Calculated properties

Calculations on Lu2AlGaN4 (C2/m) with DFT-PBEsol yield a hole mass (harmonic mean over directions) of 0.441 m_e, a shear modulus (Hill average) of 99.17 GPa, a Young's modulus (Hill average) of 256.4 GPa, a Poisson's ratio (Hill average) of 0.292 and a longitudinal speed of sound in a polycrystal of 5.965 km/s. Calculations on NbWGeC3 (P3m1) with PET-MAD-S 1.6 (machine-learned potential) yield an elastic constant C44 of 54.01 GPa, a Poisson's ratio (Hill average) of 0.330, a longitudinal speed of sound in a polycrystal of 5.938 km/s, a transverse speed of sound in a polycrystal of 2.993 km/s and an elastic Debye temperature of 424.5 K. Calculations on trigonal BaCaCu<sub>2</sub>P<sub>2</sub> (P-3m1, #164) with DFT-PBEsol yield a density of states within about 0.2 eV of the Fermi level of 0.212 states/eV per atom, a shear modulus (Hill average) of 45.53 GPa, a Young's modulus (Hill average) of 113.3 GPa, an elastic constant C11 of 154.8 GPa, an elastic constant C12 of 36.66 GPa and an elastic constant C13 of 50.04 GPa. With r2SCAN+rVV10, we obtain for MnCo2Al (Fm-3m) (-0.8% biaxial strain in the (001) plane) a volume of 11.2 Å³/atom. Calculations on orthorhombic NbZr<sub>2</sub>TiN<sub>4</sub> (Pmm2, #25) with DFT-PBEsol yield a bulk modulus of 286 GPa. Calculations on rhombohedral C<sub>3</sub>GeSi<sub>10</sub> (R3m, #160) with GFN1-xTB (tight binding) yield a volume of 17.3 Å³/atom. Experiment gives Nb3Au (Pm-3n) a volume of 17.73 Å³/atom (diffraction). Calculations on cubic Nb<sub>3</sub>Au (Pm-3n, #223) with DFT-r2SCAN yield a volume of 17.7 Å³/atom. Calculations on orthorhombic MnCo<sub>3</sub>B<sub>2</sub> (Fmm2, #42) with DFT-r2SCAN yield a mean distance from Co to its 15 nearest neighbours of 2.477 Å. With MACE-MPA-0 (machine-learned potential), we obtain for CuBiIn4 (P4/mmm) a volume of 27.6 Å³/atom. With DFT-PBEsol, we obtain for rhombohedral ordered InP<sub>0.2</sub>Sb<sub>0.8</sub> (R3m, #160) (-1.5% biaxial strain in the (0001) plane) a volume of 32.0 Å³/atom. With DFT-PBEsol, we obtain for TlCdRhF6 (P312) a static dielectric constant of 7.9. Calculations on CsAg2ScP2O8 (P-3m1) with HSE12 yield a calculated band gap of 4.67 eV.